Calculated properties

Na2RbAsF6 in Fm-3m, No. 225 / DFT (r2SCAN) / cell volume per atom 19.5 Å³/atom
MgHg2Pb2Se5 in I-4m2 / DFT (PBEsol) / cell volume per atom 31.8 Å³/atom
CdLa2MnO6 in R3, No. 146, R3 ordering, 57% unlike pairs / DFT (PBEsol) / cell volume per atom 13.0 Å³/atom
MnPd in P4/mmm, No. 123, uniaxial strain ε = +0.75% along [001] / optB86b-vdW / cell volume per atom 14.3 Å³/atom [experimental value: unstrained MnPd (P4/mmm): volume 14.84 Å³/atom (diffraction)]